{"formula": "CsNaHgSe₂", "sg": "#119", "xc": "PBEsol", "elastic Debye temperature [K]": 155.0}
{"formula": "KInS", "sg": "#63", "xc": "vdW-DF3-opt1", "computed band gap [eV]": 0.0}
{"formula": "V₂S₃", "sg": "#167", "case": "at 4 GPa", "xc": "N12", "density of states within about 0.2 eV of the Fermi level [states/eV per atom]": 0.455}
{"formula": "CsRb3H4Se4", "sg": "P1", "case": "-3% uniaxial strain along [100], other dimensions held", "xc": "PBEsol", "computed band gap [eV]": 2.5}
{"formula": "MgTiN₂", "sg": "#141", "xc": "r²SCAN", "remark": "doubtful", "lowest optical phonon at the zone centre (negative if imaginary) [cm⁻¹]": -160.1}
{"formula": "TaW₂Mo", "sg": "#12", "xc": "SevenNet-l3i5 (machine-learned potential)", "remark": "without LO-TO splitting", "highest zone-center phonon frequency [cm⁻¹]": 210}
{"formula": "BiTe2", "sg": "C2/m", "xc": "LDA", "computed band gap [eV]": 0.2}
{"formula": "Ti2CGe MAX phase", "sg": "P63/mmc", "case": "+0.5% biaxial strain in the (10-10) plane", "xc": "MACE-MPA-0 (machine-learned potential)", "energy relative to the unstrained cell [meV/atom]": 0.580, "mean in-plane stress, positive in tension [GPa]": 1.387}
{"formula": "hcp Hf", "sg": "#194", "case": "+0.5% biaxial strain in the (10-10) plane", "experiment": "unstrained Hf (P63/mmc): electron–phonon coupling constant = 0.34 (by McMillan's formula)", "xc": "r²SCAN", "electron-phonon coupling constant λ": 0.387, "electrons' mean free path at 300 K [nm]": 5.396}
{"formula": "Sr₂ZnCdO₂Se₂", "sg": "#8", "xc": "r²SCAN", "mean electron effective mass [electron masses]": 0.24}
{"formula": "Zr₃Ti₃Sn₂Si", "sg": "#189", "xc": "PBEsol", "volume [Å³ per atom]": 19}
{"formula": "W₃MoS₈", "sg": "#25", "experiment": "Mo0.25W0.75S2 (alloy, P63/mmc): band gap = 2.27 eV (1 layer, 300 K, scanning tunnelling spectroscopy)", "xc": "MN15", "computed band gap [eV]": 2.8}
{"formula": "HfZrVN₃", "sg": "#186", "xc": "r²SCAN", "resistivity at 300 K [μΩ cm]": 55}
{"formula": "Mg5Li", "sg": "P-62m", "xc": "r²SCAN", "formation energy [eV per atom]": 0.0}
{"formula": "KNO₂", "sg": "#5", "experiment": "KNO2 (phase not stated): static permittivity = 25 (305 K)", "xc": "GAM", "static dielectric constant": 5}
{"formula": "HfAg2", "sg": "P4/nmm", "case": "at 2.5 GPa", "xc": "HSE06", "lowest optical phonon at the zone centre (negative if imaginary) [cm⁻¹]": 66.49}